Q: What does LDA give for HfP2Ru2Zr (P-4m2)?
A: The near-Fermi-level density of states (DOS, window half-width ≈ 0.2 eV) is 1.188 states/eV per atom.

Task: estimate the PBEsol result for Ga2SeSi (I-42d) (fixed Ga2SiTe cell).
Answer: computed smallest direct gap 0.338 eV

Q: What does r2SCAN give for Hf3Rh2Ti (P4mm) (-0.75% equibiaxial strain in (001))?
A: The relative change in the (001) interplanar spacing is 0.920 %.

Q: What does LDA give for CdZnSeTe (R3m) (+0.8% biaxial strain in the (10-10) plane)?
A: The computed smallest direct gap is 0.631 eV.

Q: What does PBEsol give for As2B3N (P3m1)?
A: The computed band gap is 0.00 eV.

Experimentally, CdIn2O4 (Fd-3m) has a volume of 13.75 Å³/atom (diffraction).
Task: estimate the r²SCAN+D4 result for spinel CdIn2O4.
Answer: average volume per atom 13.8 Å³/atom

Q: What does PET-OMat-S+D3(BJ) (machine-learned potential) give for CdGa4As4Te (R3m)?
A: The bulk modulus K is 58 GPa.

Task: estimate the rMS-RPBEl result for Ag4Ru (R-3m).
Answer: near-Fermi-level density of states (DOS, window half-width ≈ 0.2 eV) 0.560 states/eV per atom, spin polarization around the Fermi energy -21.09 % and largest local magnetic moment (spin contribution) 1.166 Bohr magnetons

Task: estimate the HSE06 result for InAlWO6 (P-31c) (+1% biaxial strain in the (0001) plane).
Answer: computed band gap 3.97 eV

Task: estimate the LDA result for CHf3N3Ta (Pmmm).
Answer: average volume per atom 11.1 Å³/atom

Task: estimate the HSE06 result for ottemannite (Sn2S3) (Pnma) (+1% uniaxial strain along [010]).
Answer: lowest zone-centre optic mode frequency (negative when imaginary) 23.04 cm^-1

Q: What does HSE06 give for Ta3Pd (Cmmm) (remark: without LO-TO splitting)?
A: The maximum zone-center phonon frequency (no LO-TO splitting) is 178 cm^-1.

When CuPd (Pm-3m) is measured, the resistivity is 5.48 μΩ cm (polycrystal, 295 K, resistometry).
Task: estimate the r2SCAN result for CuPd (P3m1).
Answer: electrical resistivity at 300 K 3.9 μΩ·cm

Task: estimate the PBEsol result for As3Ge4Li4P (R3m).
Answer: average volume per atom 19.2 Å³/atom

Task: estimate the BEEF-vdW result for PtSSe (P3m1) (remark: doubtful: it relaxed to a cell whose proportions differ from the given one's by over 8%).
Answer: average volume per atom 22.9 Å³/atom

Task: estimate the LDA result for BiCuRb2 (Cmcm) (remark: doubtful: it includes the strain energy of another functional's geometry).
Answer: E_f -0.19 eV per atom

Q: What does HSE06 give for Al4As2NP (P3m1)?
A: The computed band gap is 0.50 eV.

Task: estimate the HSE06 result for Cd2CuPt3 (P-3m1).
Answer: average volume per atom 16.0 Å³/atom

Task: estimate the r2SCAN result for Ba3S2Se (P-3m1).
Answer: average electron effective mass 0.44 m₀

Q: What does PBEsol give for BaZn4Ge2Si (P4/mmm)?
A: The electrical resistivity at 300 K is 32.4 μΩ·cm.

Q: What does PBEsol give for La2MgY (P4/mmm)?
A: The bulk modulus K is 35 GPa.

Q: What does r2SCAN give for Cd4Mg2SSe4Te (C2/m) (-0.75% equibiaxial strain in (001))?
A: The average volume per atom is 22.5 Å³/atom.

Q: What does MACE-MPA-0 (machine-learned potential) give for As2MgSn2 (Cmc21)?
A: The Hill-averaged shear modulus GH is 6.51 GPa, the Hill-averaged Young's modulus is 18.38 GPa, the Poisson's ratio (Voigt–Reuss–Hill average) is 0.411, the longitudinal sound velocity vl (polycrystalline) is 2.851 km/s, the transverse elastic wave velocity in the polycrystal is 1.107 km/s and the Debye temperature ΘD from the average sound velocity is 126.6 K.

Q: What does LDA+SOC give for AsCl5Fr2 (I4mm) ((001)-plane biaxial strain: +1.5%, cell clamped out of plane)?
A: The computed band gap is 3.15 eV.

Task: estimate the r2SCAN result for As3CdGeSbSn2 (Cm).
Answer: average distance from the Ge site to its 4 nearest neighbors 2.654 Å

Task: estimate the r2SCAN result for GaSiTi (Cmcm) ([010] axis strained uniaxially by +1.6%).
Answer: average volume per atom 15.1 Å³/atom

Task: estimate the HSE06 result for NbPd2 (I4/mmm) (remark: without LO-TO splitting).
Answer: maximum zone-center phonon frequency (no LO-TO splitting) 217 cm^-1

Task: estimate the PBEsol result for AlIn4P5 (Imm2).
Answer: longitudinal sound velocity vl (polycrystalline) 5.156 km/s, transverse elastic wave velocity in the polycrystal 2.808 km/s and Debye temperature ΘD from the average sound velocity 322.1 K

Task: estimate the OFR2 result for CdSnO2 (I-42d).
Answer: near-Fermi-level density of states (DOS, window half-width ≈ 0.2 eV) 0.157 states/eV per atom

Task: estimate the HSE06 result for AlBe2CuTe4 (I-42m) (4.5 GPa).
Answer: computed band gap 2.23 eV

Q: What does r²SCAN+D4 give for Al2CuLaZn (I-4m2)?
A: The near-Fermi-level density of states (DOS, window half-width ≈ 0.2 eV) is 0.398 states/eV per atom.

Q: What does PET-OMat-S (machine-learned potential) give for C4GeMoW2 (P3m1) ((11-20)-plane biaxial strain: +1%, cell clamped out of plane)?
A: The strain energy per atom is 3.873 meV per atom and the mean in-plane stress (negative in compression) is 4.778 GPa.